compound & symmetry & system & lab value & theory & remark & result \\
\hline
MoTaW & Amm2 & - & - & DFT-PBEsol & - & formation energy -0.12 eV per atom \\
AsNb2P & Imm2 & Si-on-P substitution, substituted fraction x = 1/9 & - & DFT-PBE & - & lattice constant a 3.400 Å; lattice constant b 3.432 Å; lattice constant c 11.59 Å; mean distance from the doped site to its 6 nearest neighbours 2.599 Å; change in volume per atom 0.332 % \\
C2HfN2Nb3 & P-6m2 & S-on-N substitution, substituted fraction x = 1/8 & - & DFT-r2SCAN & - & substitution energy 2.53 eV \\
WMoS2Se2 & Cm & neutral Mo-on-W antisite (next to 2 S and 4 Se), 24-atom cell & WMoS2Se2 (alloy, P63/mmc): optical gap 1.74 eV (nanostructure, UV-Vis absorbance) & PBE+D3(BJ) & - & calculated widest gap near the Fermi level 0.752 eV; calculated gap between filled and empty levels 0.752 eV \\
GaIn2N6Sc3 & C2/m & (010) slab, 4.8 Å thick film & - & DFT-PBEsol & - & mean distance to the nearest neighbour 2.132 Å; distance between the film's outermost nuclei 3.201 Å; shortest distance between two atoms 2.070 Å \\
BiSbTe3 & P2/m & - & - & r2SCAN+rVV10+SOC & doubtful: it includes the strain energy of another functional's geometry & formation energy -0.15 eV per atom \\
zinc-blende GaN & F-43m & O substituting for N, 1 in 16 & - & DFT-r2SCAN & - & lattice constant a 4.518 Å; mean distance from the doped site to its 4 nearest neighbours 2.027 Å; change in volume per atom 1.338 % \\
NaCl-type SbY & - & (001) slab, 12.2 Å thick film & - & r2SCAN+rVV10 & - & work function 4.12 eV \\
Al3GaN4 & P3m1 & (11-20) slab, 4.7 Å thick film & - & DFT-PBEsol & - & mean distance to the nearest neighbour 1.835 Å; distance between the film's outermost nuclei 3.259 Å; shortest distance between two atoms 1.792 Å \\
Ge3Mo8Si3Ta2 & C2 & - & - & DFT-PBE & - & density of states within about 0.4 eV of the Fermi level 0.681 states/eV per atom \\
FeSi-type RuSi & - & (001) slab, 7.0 Å thick film & - & HSEsol & doubtful: the k-mesh, or the interpolation on it, may be too coarse & work function 4.84 eV \\
half-Heusler GeHfPt & - & - & - & PET-OMat-S (machine-learned potential) & - & volume 19.6 Å³ per atom \\
NiPt3Si4 & Pm & Sb-on-Si substitution (next to 2 Ni, 4 Pt and 2 Si), x_Sb = 25% & - & DFT-PBE & - & density of states within about 0.4 eV of the Fermi level 0.320 states/eV per atom \\
NiPtSi2 & Pmc2_1 & (010) slab, 5.9 Å thick film & - & DFT-PBE & - & work function 4.74 eV \\
MgNiO6Ti2 & R3 & - & - & DFT-PBEsol & - & lattice constant a 5.019 Å; lattice constant c 13.75 Å \\
tetragonal O2Zr & - & (100) slab, 5.4 Å thick film & bulk O2Zr (tetragonal, P42/nmc): band gap 5.8 eV & DFT-PBEsol & - & calculated band gap 2.63 eV \\
BN & Fmm2 & two-dimensional crystal, 1L & BN (cubic, F-43m): electron affinity -0.3 eV & DFT (LDA) & - & electron affinity 1.48 eV \\
AlHf2Zr3 & R32 & Ta-on-Hf substitution, substituted fraction x = 1/8 & - & LAK & - & density of states within about 0.4 eV of the Fermi level 0.710 states/eV per atom \\
Cl6LiRb2Rh & P-3m1 & - & - & DFT-PBEsol & - & calculated band gap 1.60 eV \\
PdPt3S4 & Fmmm & - & - & MACE-MPA-0 (machine-learned potential) & - & transverse speed of sound in a polycrystal 1.736 km/s; elastic Debye temperature 218.3 K \\
Hg5Se4Te & I-4m2 & (100) surface, 4.4 Å film & - & PBEsol+D3 & - & ionization potential 5.29 eV \\
GeNiTi & Pnma & (100) slab, 12.4 Å thick film & - & revTPSS & - & work function 2.81 eV \\
Cl4Cs3Rb & Pm-3m & - & - & DFT-PBEsol & - & density 3.265 g/cm³; mean distance to the nearest neighbour 3.414 Å; lattice constant a 6.828 Å; mean distance from Cs to its 6 nearest neighbours 3.414 Å; mean distance from Rb to its 6 nearest neighbours 3.414 Å \\
BrCl3MgZn & - & two-dimensional crystal & - & PBEsol+D3(BJ) & - & calculated band gap 4.41 eV \\
SSeTi2 & P-6m2 & (11-20) slab, 11.5 Å thick film & - & DFT-PBEsol & - & calculated band gap 0.00 eV \\
AlAs2B & R3m & Si-on-As substitution (next to 1 B), substituted fraction x = 1/14 & - & optB86b-vdW & - & calculated gap between filled and empty levels 0.000 eV \\
In2ScAlAs4 & P3m1 & - & - & DFT-PBEsol & - & volume 26.7 Å³ per atom \\
C5Si4Sn & P3m1 & neutral H in an interstitial position, 40 atoms per supercell & - & PBEsol+D3(BJ) & - & calculated widest gap near the Fermi level 0.684 eV; calculated gap between filled and empty levels 0.000 eV \\
Al3AsPSb & Cm & (010) slab, 6.1 Å thick film & - & PET-OMAD-S+D3(BJ) (machine-learned potential) & - & surface energy 1.04 J/m² \\
RuCuAl4 & R-3m & neutral Cu-on-Ru antisite, 24-atom cell & - & DFT-r2SCAN & - & density of states within about 0.4 eV of the Fermi level 0.373 states/eV per atom \\
Bi4Sb2Te9 & C2/m & sheet, 2 layers & - & r2SCAN+D3(BJ) & - & ionization potential 5.11 eV \\
Hf2S6Zr & C2/m & two-dimensional crystal, 1L & - & HSE06@PBE & - & electron affinity 4.81 eV \\